crystal	space group	expt.	functional	result
FeSi₂	C2/m, #12	FeSi2 (P4/mmm): volume = 12.88 Å³/atom (diffraction)	MACE-MPA-0 (machine-learned potential)	mean atomic volume 12 Å³/atom
Cu₂CdSnSeTe₃	Ama2, #40	-	MACE-MPA-0 (machine-learned potential)	ΔHf -0.3 eV atom⁻¹